DFT results

formula; symmetry; case; method; remark; result; measured
Li₂PbGeSe₃S; #8; -; DFT (PBEsol); -; "vL (polycrystal) 3.325 km s⁻¹; shear sound speed (polycrystalline) 1.846 km s⁻¹; Debye temperature derived from elastic moduli 216.7 K"; -
Ta4Mo; R-3m; -; SevenNet-l3i5 (machine-learned potential); -; volume 17.8 Å3/atom; -
DyHBr₂; #194; -; r2SCANh; -; magnetic moment 1.25 μ_B/atom; -
HfZr₂Ru₃; #123; ε_[001] = -3%, uniaxial; MACE-MPA-0 (machine-learned potential); -; volume 17.2 Å3/atom; -
NaRuPb₂O₆; #146; -; MACE-MPA-0 (machine-learned potential); -; lowest optical-branch frequency at the BZ center (negative for an imaginary mode) 66.47 cm⁻¹; -
Pb₅Si₃; #215; -; DFT (PBEsol); -; lowest optical-branch frequency at the BZ center (negative for an imaginary mode) 14.05 cm⁻¹; -
Ti₂WAl₅; #25; -; DFT (PBEsol); -; "density of states within about 0.2 eV of the Fermi energy 0.572 states/eV per atom; shear modulus (VRH average) 74.77 GPa; Young's modulus E in the Hill approximation 188.6 GPa; Poisson's ratio from the Hill-averaged bulk and shear moduli 0.261; vL (polycrystal) 6.432 km s⁻¹; shear sound speed (polycrystalline) 3.656 km s⁻¹"; -
Ta₂Ni₃Ir; #166; -; DFT-LDA; doubtful: the average over energy may be far from the value at the Fermi level itself, and can even change the other way; density of states within about 0.2 eV of the Fermi energy 1.048 states/eV per atom; -
Ba2Lu2O5; P4/mmm; +1.5% biaxial strain in the (001) plane; mTASK; -; calculated band gap Eg 4.21 eV; -
ScWN3; Pm; -; PET-MAD-S 1.6 (machine-learned potential); without LO-TO splitting; highest phonon wavenumber at q = 0 (without LO–TO splitting) 904 cm⁻¹; -
Mg₂Hg₂ZnS₅; #160; -; PET-MAD-S 1.6 (machine-learned potential); -; heat of formation -0.94 eV per atom; -
LiO₂Cl; #15; -; PBEsol+D3; -; volume 11.3 Å3/atom; LiO2Cl (P42/ncm): volume = 14.35 Å³/atom (293 K, diffraction)
BiNbO₄; #36; (001) in-plane biaxial strain of +1%; r2SCAN+D3(BJ); -; "mean high-frequency relative permittivity 5.928; zero-frequency electronic refractive index (directional average) 2.435"; -
VSTe; #166; -; rVV10; -; lowest optical-branch frequency at the BZ center (negative for an imaginary mode) 24.10 cm⁻¹; -
BaTaRuAs₂; #119; -; SevenNet-0 (machine-learned potential); without LO-TO splitting; highest phonon wavenumber at q = 0 (without LO–TO splitting) 187 cm⁻¹; -
SrSnO₃; #12; at the lattice parameters of CaSnO₃; DFT (PBEsol); -; "lowest optical-branch frequency at the BZ center (negative for an imaginary mode) 73.48 cm⁻¹; mean high-frequency relative permittivity 3.980; zero-frequency electronic refractive index (directional average) 1.995"; -